Within PBE+D3(BJ), silicon(IV) selenide [P-3m1] is found to have a cell volume per atom of 20.9 Å³/atom. In experiments on SiSe2 (Ibam), the volume is 28.28 Å³/atom (diffraction).
Within GFN1-xTB (tight binding), the tin germanide SnGe [Cm] is found to have a cell volume per atom of 20.5 Å³/atom.
Within PBE, CsCl-type rhodium aluminide (under an applied pressure of 5 GPa) is found to have a cell volume per atom of 13.3 Å³/atom.
the manganese ruthenium platinum nitride Mn6RuPtN2 [P4/mmm] (+2% equibiaxial strain in (110)) was studied in SevenNet-0 (machine-learned potential), where its cell volume per atom equals 11.8 Å³/atom.
Within r2SCAN, the strontium aluminum titanium oxide SrAl2TiO6 [R32] (under an applied pressure of 6 GPa) is found to have a cell volume per atom of 9.7 Å³/atom.
rhombohedral barium titanium oxide was studied in r2SCAN, where its cell volume per atom equals 13.1 Å³/atom. As measured, it has a volume of 12.84 Å³/atom (diffraction).
bismuth chromite [P4mm] (under an applied pressure of 6 GPa) was studied in PBEsol, where its cell volume per atom equals 11.3 Å³/atom. Measurements on BiCrO3 (C2/c) at ambient pressure find a volume of 11.77 Å³/atom (80 K, diffraction).
Within r2SCAN, Li4Cd2HfGeS8 [Pm] (under an applied pressure of 0.5 GPa) is found to have a cell volume per atom of 21.9 Å³/atom.
Within optB88-vdW, Cd2PCl [P3m1] is found to have a cell volume per atom of 28.4 Å³/atom.
Within PBE+D3(BJ), 1T-stannic selenide [P-3m1] (uniaxial [11-20] strain of +0.5%) is found to have a cell volume per atom of 25.6 Å³/atom. In the lab, unstrained SnSe2 (P-3m1) shows a volume of 25.64 Å³/atom (diffraction).
CTi2O6 [C2] was studied in revPBE, where its cell volume per atom equals 14.4 Å³/atom.
Within r2SCAN, the hafnium indium nitride Hf3InN4 [Pm-3m] is found to have a cell volume per atom of 12.0 Å³/atom.
Within PBE+D3(BJ), TiWMo2S8 [P3m1] is found to have a cell volume per atom of 17.5 Å³/atom.
hexagonal cadmium(II) telluride was studied in MACE-MPA-0 (machine-learned potential), where its cell volume per atom equals 36.9 Å³/atom. Experimentally, CdTe (F-43m) has a volume of 34.01 Å³/atom (diffraction).
Within PBEsol, ZrSiCSn [P3m1] is found to have a cell volume per atom of 19.2 Å³/atom.
Within SevenNet-l3i5 (machine-learned potential), intermetallic WMo3 [P2/m] (uniaxial [001] strain of +1.2%) is found to have a cell volume per atom of 16.0 Å³/atom.
Within LDA, MgZn2S3 [P3m1] is found to have a cell volume per atom of 19.5 Å³/atom.
Sr2ZrSnO6 [Pmna] was studied in PBE, where its cell volume per atom equals 13.9 Å³/atom.
Within PBE, rhombohedral perovskite potassium metaniobate is found to have a cell volume per atom of 13.3 Å³/atom. When KNbO3 (P4mm) is measured, the volume is 12.98 Å³/atom (diffraction).
the scandium aluminum nitride ScAlN2 [P-6m2] was studied in PBE, where its cell volume per atom equals 11.9 Å³/atom.
Within PBEsol, AlNO4 [P21] is found to have a cell volume per atom of 11.1 Å³/atom.
Within PBE, the cobalt nickel silicide CoNiSi4 [P4/mmm] (under an applied pressure of 6 GPa) is found to have a cell volume per atom of 12.6 Å³/atom.
the tungsten molybdenum nitride WMo3N4 [P2/m] (+1.2% equibiaxial strain in (010)) was studied in PET-OMAD-S (machine-learned potential), where its cell volume per atom equals 10.0 Å³/atom.
the barium zirconium titanium oxide Ba3ZrTi2O9 [Cmm2] (+1.6% equibiaxial strain in (100)) was studied in rigid-ion Morse (force field) (remark: doubtful), where its cell volume per atom equals 13.8 Å³/atom.
cadmium(II) sulfide [P63mc] was studied in r2SCAN, where its cell volume per atom equals 25.5 Å³/atom. Measurements on CdS (F-43m) find a volume of 24.81 Å³/atom (diffraction).
Within LAK, strontium aluminum niobate [P4/mmm] is found to have a cell volume per atom of 12.4 Å³/atom.
Within r2SCAN, Zn3Sb2 [Pn-3m] is found to have a cell volume per atom of 24.8 Å³/atom.
bcc elemental tantalum was studied in PBE, where its cell volume per atom equals 18.3 Å³/atom. In the lab, it shows a volume of 18.01 Å³/atom (diffraction).
Within rVV10, 2H-chromium diselenide is found to have a cell volume per atom of 19.4 Å³/atom.
Within PET-OMat-S (machine-learned potential), the molybdenum tungsten oxide MoWO5 [I4mm] is found to have a cell volume per atom of 18.7 Å³/atom.
Within PET-OMAD-S (machine-learned potential), LiNbO3-type zinc metatitanate (uniaxial [1-100] strain of +0.5%) is found to have a cell volume per atom of 10.2 Å³/atom.
Within MACE-MPA-0 (machine-learned potential), intermetallic PtCu5 [R-3m] is found to have a cell volume per atom of 15.6 Å³/atom.